DFT results

Q: What does DFT-PBE give for the (11-20) surface of Ga3PAs2 in P3m1 (5.9 Å film)?
A: The VBM depth below vacuum is 5.16 eV.

Q: What does DFT-PBE give for the point defect Zr_Hf in HfWN2 in #187 (25% Zr)?
A: The unit-cell parameter a is 2.949 Å, the length of lattice vector c is 5.927 Å, the ⟨dNN⟩ (dopant site, 6-fold coordination) is 2.368 Å and the volume change per atom is 0.362 %.

Q: What does r2SCAN+D3(BJ) give for BiSbS3 in #8?
A: The conduction-band effective mass is 0.29 m_0.

Q: What does DFT-PBEsol give for K2MgH2F2 in #139?
A: The unit-cell parameter a is 4.023 Å, the length of lattice vector c is 13.31 Å, the theoretical density is 2.196 g/cc, the average nearest-neighbour interatomic distance is 2.216 Å and the shortest interatomic distance d_min is 1.998 Å.

Task: estimate the DFT-PBE result for TaNbO5 in Amm2.
Answer: volume per atom 14.1 Å³ per atom

Q: What does SCAN give for the point defect V_N[0] in beta-ZrNCl (24-atom cell, from the pure elements) (remark: doubtful: it includes the strain energy of another functional's geometry)?
A: The formation energy E_f is 3.63 eV.

Task: estimate the HSE06@PBE result for zinc blende SnC(110) in #216 (3.6 Å film, hydrogen-capped).
Answer: EA 1.63 eV

Q: What does DFT-r2SCAN give for the (100) surface of ZrO2 in Pca21 (10.5 Å film)?
A: The VBM depth below vacuum is 7.63 eV.

Q: What does DFT (LDA) give for the point defect V_Te[0] in HfSTe in #187 (24-atom cell)?
A: The density of states within about 0.4 eV of the Fermi energy is 0.574 states/eV per atom.

Task: estimate the DFT-PBE result for CsI3 in #62.
Answer: unit-cell parameter a 11.27 Å, lattice parameter b 7.242 Å and length of lattice vector c 10.49 Å
In the lab, CsI3 (Pnma) shows a = 11.09, b = 6.86, c = 9.98 Å (diffraction, on the paper's own axes).

Task: estimate the r2SCAN+D3(BJ) result for MgCuO3(0001) in #148 (13.7 Å film) (remark: doubtful: it includes the strain energy of another functional's geometry).
Answer: γ_surf 1.08 J/m^2

Q: What does DFT-PBE give for TiAl(010) in #12 (7.3 Å film)?
A: The density of states within about 0.2 eV of the Fermi energy is 0.918 states/eV per atom.